{"formula": "monoclinic Li2GaScO4", "sg": "#10", "xc": "MACE-MPA-0 (machine-learned potential)", "bulk modulus K [GPa]": 117}
{"formula": "orthorhombic Ga3AlPAs3", "sg": "#25", "case": "(001)-plane biaxial strain: +1.5%", "xc": "LDA", "volume [Å³/atom]": 22}
{"formula": "trigonal K2Sn2PSb", "sg": "#156", "case": "at the lattice parameters of Rb2Sn2PSb", "xc": "optB86b-vdW", "calculated bandgap energy [eV]": 0.2}
{"formula": "tetragonal Mg2SeTe", "sg": "#123", "case": "strained +3.38% in shear between [100] and [001]", "xc": "LDA", "calculated minimum direct band gap [eV]": 0.721}
{"formula": "tetragonal BaAg2PtAu", "sg": "#107", "xc": "PBEsol", "lowest optical-branch frequency at the BZ center (negative for an imaginary mode) [cm^-1]": 62.09, "basal-plane resistivity due to electron-phonon scattering at room temperature [μΩ·cm]": 15.65, "ρph(300 K) along c [μΩ·cm]": 9.544, "dimensionless electron–phonon coupling λel-ph": 0.211, "electronic MFP λe (T = 300 K) [nm]": 15.80}
{"formula": "rutile SnO2", "sg": "P42/mnm", "xc": "PBEsol", "volume [Å³/atom]": 12, "experimental value": "volume = 11.91 Å³/atom (diffraction)"}
{"formula": "trigonal MgZn5S4Se2", "sg": "#156", "case": "+2% biaxial strain in (0001), no Poisson relaxation", "xc": "HSE06", "calculated minimum direct band gap [eV]": 2.660}
{"formula": "tetragonal Fe7Ga", "sg": "#139", "case": "+3% biaxial strain in (110), no Poisson relaxation", "xc": "OFR2", "N(E) within ~0.2 eV of EF [states/eV per atom]": 0.538, "spin polarisation in the vicinity of the Fermi level [%]": -30.70, "largest local spin magnetic moment μ_spin [μB]": 2.542}